First-principles data

[OFR2] tungsten diselenide (WSe₂) (space group P4₂/mnm): density of states within about 0.4 eV of the Fermi energy = 0.615 states/eV per atom
[DFT-r2SCAN] Rb2AuCuTe2 (space group P-6m2): formation energy from the elements = -0.72 eV per atom
[DFT-r2SCAN] CaZn2PCl3 (space group Pm) (remark: without LO-TO splitting): highest-frequency Γ mode without LO–TO splitting = 374 cm-1
[DFT-HSE06] In₂TlAl₂Sb₅ (space group Imm2), at 6 GPa: calculated energy band gap = 1.05 eV
[DFT-r2SCAN] Ti₂SiC (space group P4/mmm), +0.5% uniaxial strain along [100] (remark: without LO-TO splitting): highest-frequency Γ mode without LO–TO splitting = 540 cm-1
[HSE03] FrFeF₆ (space group R3̄m): bulk modulus K = 11 GPa
[PET-OMat-S (machine-learned potential)] Ba₄Tl₃InAs₄ (space group Cm): lowest zone-center optical phonon frequency (negative if imaginary) = 39.43 cm-1
[DFT-PBEsol] Nb₃Fe₃Ni₃InGa₂ (space group Imm2): calculated energy band gap = 0.00 eV
[DFT-r2SCAN] IrPtGe (space group F4̄3m): formation energy from the elements = -0.31 eV per atom
[DFT-HSE06] calcium ferrite-type strontium indate: calculated smallest direct gap = 3.535 eV [measured: band gap = 3.6 eV (tunnel structure)]
[DFT-HSE06] Ti3Pb (space group Cmcm): calculated energy band gap = 0.00 eV
[DFT-HSE06] CaLuNi₂As₂ (space group P3̄m1): density of states within about 0.2 eV of the Fermi energy = 0.196 states/eV per atom
[MS-B86bl] Pd₂PtSn (space group P4/mmm), -1.5% biaxial strain in the (001) plane: volume = 15.7 Å³/atom
[DFT-PBEsol] ZnCdHgO3 (space group P1): volume = 14.8 Å³/atom
[DFT (LDA)] SnSe₃ (space group P4/mmm): volume = 23.2 Å³/atom
[OFR2] MnCo2Ge (space group Fm-3m): net magnetization = 1.25 Bohr magnetons per atom [measured: saturation moment per atom = 1.245 μB (5 K, SQUID magnetometry)]
[DFT-PBEsol] La₂RhGa (space group Amm2): calculated energy band gap = 0.00 eV
[AM05] ordered In₀.₂₅Al₀.₇₅Sb₀.₅P₀.₅ (space group P3m1): calculated smallest direct gap = 0.146 eV
[GW (G0W0 from r2SCAN)] ordered Cs₀.₅K₀.₅MgSb₀.₂₅P₀.₇₅ (space group I4mm): calculated energy band gap = 2.23 eV
[r2SCAN+D4] InAl2P2As (space group I-4m2), -1.5% biaxial strain in the (110) plane: volume = 22.3 Å³/atom
[DFT-PBEsol] SrPtZn (space group P4/nmm): bulk modulus K = 62 GPa
[DFT-HSE06] La₂InGe (space group Amm2): calculated energy band gap = 0.00 eV
[DFT-r2SCAN] Sr₂AuAs (space group R3̄m): calculated smallest direct gap = 0.619 eV
[DFT-r2SCAN] Y₂HfN₃ (space group P3̄m1): ρ_ph(300 K) in the ab plane = 14.41 micro-ohm cm, c-axis electron-phonon resistivity at room temperature = 18.18 micro-ohm cm, EPC constant λ = 0.380, mean free path of electrons at room temperature = 10.83 nm